Computed values

DFT (r2SCAN) gives Ni6Cu2AgIn3 in P-6m2 an average volume per atom of 16 Å^3/atom. PBE+D3(BJ) gives ordered Sb2Se1.5Te1.5 in Pm, monoclinic a ΔE_f of -0.2 eV/atom. DFT (r2SCAN) predicts that the (10-10) face of InN (film thickness 9.2 Å) has a surface energy σ of 1.4 J m⁻². DFT-PBEsol predicts that the (110) surface of zinc-blende ZnS in F-43m (7.6 Å film) has a surface energy σ of 0.5 J m⁻². DFT (r2SCAN) predicts that the (0 1 0) face of Sr3P4 in Fdd2, orthorhombic (film thickness 8.6 Å) has an EA of 2.0 eV. rVV10 gives the (100) surface of Hf3NbN4 in C2/m (15.5 Å film) (remark: doubtful: it includes the strain energy of another functional's geometry) a surface energy σ of 2.8 J m⁻². DFT-PBEsol predicts that a neutral interstitial Cu atom (Cu_i) in ordered CdS0.5Se0.5 in P3m1, trigonal (36-atom host supercell) has a largest displacement of a host atom of 0.477 Å. DFT-PBE predicts that the (11-20) face of ordered AlAs0.5P0.5 in P3m1, trigonal (film thickness 11.9 Å) has an EA of 3.9 eV. DFT (r2SCAN) gives a film with its surfaces parallel to the (001) planes of Cu (~7 Å thick, outermost Cu replaced by Ru) a near-Fermi-level density of states (DOS, window half-width ≈ 0.2 eV) of 1.054 states/eV per atom. TPSS gives In substituting for Hf (next to 6 S) in Hf2S3Se in P3m1 (1 in 8) (remark: doubtful: it includes the strain energy of another functional's geometry) a ΔE_sub of 4.6 eV. DFT-PBEsol gives Mg5CdO6 in C2/m, monoclinic a lattice constant a of 15.87 Å, a cell length b of 3.038 Å and a c of 5.287 Å. PBE+D4 predicts that the (0 1 0) face of InAl2AsSb2 in Cm, monoclinic (film thickness 8.7 Å) (remark: doubtful: it includes the strain energy of another functional's geometry) has a surface energy σ of 0.7 J m⁻². DFT-PBEsol gives a neutral vacancy on the Al sublattice (V_Al) (next to 8 Al and 4 Ni) in NiAl3 in Cmmm, orthorhombic (32-atom host supercell) a near-Fermi-level density of states (DOS, window half-width ≈ 0.4 eV) of 0.401 states/eV per atom. MS2 predicts that P substituting for S (P_S) (next to 3 Mo) in SnMoS4 in P-6m2, hexagonal (on 1 of 16 sublattice sites) has a calculated occupied-unoccupied gap of 0.000 eV. DFT (r2SCAN) gives the (010) surface of orthorhombic BaI2 in Pnma (8.2 Å film) an EA of 2.8 eV. DFT-PBEsol predicts that the (10-10) face of ZnO (film thickness 8.4 Å) has an ionization energy of 5.9 eV. Experimentally, it has an ionisation energy of 7.82 eV ((10-10) face). r²SCAN+rVV10 gives the (1 0 0) face of RhCuF8 in Imm2, orthorhombic (film thickness 6.2 Å) a magnetization M of 0.2 Bohr magnetons per atom. DFT-PBEsol gives the (0 0 1) face of NaSbO2 in C2/c, monoclinic (film thickness 8.7 Å) a calculated electronic band gap of 1.7 eV. PET-OMat-S (machine-learned potential) gives an ultrathin sheet of 1T'-MoTe2 (number of layers: 1) (remark: doubtful: it includes the strain energy of another functional's geometry) a ΔE_f of -0.3 eV/atom. DFT-PBEsol predicts that the (1 0 0) face of Co2Pd in Immm, orthorhombic (film thickness 3.9 Å) has a magnetization M of 1.4 Bohr magnetons per atom. DFT-PBEsol predicts that As substituting for S (As_S) in cooperite (PtS) (6.25% As-doped, under -0.75% (001) epitaxial strain) has a lattice constant a of 3.449 Å, a c of 6.161 Å, a mean distance between the dopant and its 4 nearest neighbours of 2.372 Å and a relative change in mean atomic volume of 0.894 %. WC predicts that Mg2GeSiO6 in R3, rhombohedral has a calculated largest eigenvalue gap in the neighborhood of the Fermi level of 4.342 eV and a calculated occupied-unoccupied gap of 4.342 eV. MACE-MPA-0 (machine-learned potential) gives Mo3CoB3 in Cmcm, orthorhombic a ΔE_f of -0.5 eV/atom. MACE-MPA-0 (machine-learned potential) gives ordered PdTe0.5Se1.5 in P2_1, monoclinic (remark: without LO-TO splitting) a highest optical phonon frequency at Γ of 163 1/cm. PET-MAD-S 1.6 (machine-learned potential) gives Pb3S2Se in C2/m a min. optical phonon freq. at Γ (imag. as negative) of 22.87 1/cm. DFT-PBEsol predicts that the (11-20) face of Ta2Nb2C3 in R3m, rhombohedral (film thickness 6.2 Å) has an average nearest-neighbor distance of 2.076 Å, a slab thickness between the outermost nuclei of 4.633 Å and a shortest interatomic distance d_min of 2.022 Å. MACE-MPA-0 (machine-learned potential) gives a neutral Al vacancy (site 3 of 3) in Ti2Al5 in R-3m (28-atom cell, Ti-rich) a ΔE_f of 0.6 eV. DFT-PBEsol gives the (0 1 0) face of YTaO4 in P2/c, monoclinic (film thickness 16.1 Å) an EA of 3.3 eV. PBE+D3(BJ) predicts that Al2InP2As in Cm, monoclinic has a calculated electronic band gap of 1.3 eV. CHGNet 0.3.0 (machine-learned potential) predicts that the (1 1 0) face of L10 MnGa (film thickness 15.3 Å) has a surface energy σ of 0.8 J m⁻². SCAN predicts that Mg3Sn2SiN6 in P31m, trigonal has an average volume per atom of 13 Å^3/atom. DFT-PBE gives the (0 1 0) face of TiGeSi in Fdd2, orthorhombic (film thickness 8.5 Å) a work function Φ of 3.6 eV.